We ran LDA on the (010) ordered AlP₀.₆As₀.₄ surface in Imm2 (9.8 Å film) and found that its calculated smallest direct gap is 1.192 eV.
We ran PBEsol on substitutional Cr on the Mn site in MnMgO₂ in C2/m (1 in 8) (remark: doubtful) and found that its substitution energy is 0.38 eV.
When a neutral Hf vacancy in BaPbHf2O6 in Pmm2 (30-atom cell, from the pure elements) is calculated with PBEsol (remark: doubtful: it includes the strain energy of another functional's geometry), the defect formation energy is 15.64 eV.
We ran PBEsol on ordered Cs₀.₅Rb₀.₅H in P4/mmm and found that its highest zone-centre vibration of the computed cell is 569.6 cm⁻¹ and its energy of mixing from RbH and CsH in the Fm-3m structure is 11.35 meV/atom.
We ran PBEsol on the (110) B2 RuTi surface in Pm3̄m (6.5 Å film) and found that its density of states within about 0.2 eV of the Fermi level is 0.750 states/eV per atom.
When the (110) Ir surface (6.8 Å film) is calculated with LDA (remark: doubtful: it includes the strain energy of another functional's geometry), the surface energy is 3.46 J/m².
We ran PBEsol on the (010) surface of brannerite-type CdV2O6 in C2/m (5.3 Å film) and found that its ionization potential is 7.00 eV.
When NbAlN₂Br₂ in Pm is calculated with PBE+D3(BJ), the static permittivity is 16.8.
When the (0001) surface of TaGe2 in P6222 (6.7 Å film) is calculated with PBEsol, the surface energy is 2.03 J/m².
We ran r²SCAN+D3(BJ) on the (111) Au surface (14.2 Å film) (remark: doubtful: it includes the strain energy of another functional's geometry) and found that its surface energy is 1.27 J/m². In experiments on Au (Fm-3m), the mean surface energy is 1.41 J/m² (near melting point).
We ran PBEsol on ordered In₀.₇₅Ga₀.₂₅Te in I4̄2m and found that its energy of formation is -0.26 eV per atom.
When a sheet of BiSbTe3 in R3m (3 layers) is calculated with r²SCAN+D4 (remark: doubtful), the ionization potential is 4.88 eV.
We ran r2SCAN on Cu4BrCl3 in P-43m and found that its longitudinal speed of sound in a polycrystal is 3.868 km/s, its transverse speed of sound in a polycrystal is 1.485 km/s and its elastic Debye temperature is 184.6 K.
We ran PBE0 on a neutral missing S atom in ReSTe in I4̄m2 (24-atom cell) (remark: doubtful: the step to a band edge, which was taken from another method's bands, may not hold here) and found that its calculated gap between filled and empty levels is 0.000 eV.
We ran PBE on the (100) Fe₂CaPAs surface in I4mm (5.9 Å film) (remark: doubtful) and found that its work function is 4.06 eV.
When the (010) GeSiAs₂O surface in Cc (12.7 Å film) is calculated with HSE06@PBE, the ionization potential is 5.53 eV.
We ran HSE06@PBE on the (112̄0) BaGeF₆ surface in R3̄m (7.5 Å film) and found that its electron affinity is 2.89 eV.
When the (0001) hcp Cd surface (5.6 Å film) is calculated with SCAN, the calculated band gap is 0.00 eV. Experiment gives bulk Cd (P63/mmc) a band gap of 0 eV (a metal, no gap).
We ran HSE06 on GaScS₃ in R3c and found that its calculated band gap is 2.17 eV.
When a neutral Sn-on-Na antisite in SnNaP in P6₃mc (24-atom cell, from the pure elements) is calculated with PBE+D3 (remark: doubtful: it includes the strain energy of another functional's geometry), the defect formation energy is 1.64 eV.
We ran HSE06@PBE on the (100) HInO₂ surface in Pmn2₁ (4.9 Å film) and found that its calculated band gap is 3.08 eV. Experiment gives HInO2 (Pmn21) an optical gap of 3.7 eV (at an unstated temperature, by diffuse reflectance, on a powder).
We ran MACE-MPA-0 (machine-learned potential) on the (100) ordered Hf₀.₅Zr₀.₅O₂ surface in Cmmm (6.9 Å film) and found that its surface energy is 0.66 J/m².
When substitutional Si on the In site (site 2 of 2) in Al₃In₂Sc₂N₇ in R3m (16.7% Si) is calculated with r2SCAN, the lattice constant a is 3.071 Å, the lattice constant c is 52.65 Å, the mean distance from the doped site to its 6 nearest neighbours is 1.974 Å and the change in volume per atom is -1.822 %.
We ran PBE on clinoenstatite-type MgGeO₃ and found that its shortest distance between two atoms is 1.727 Å.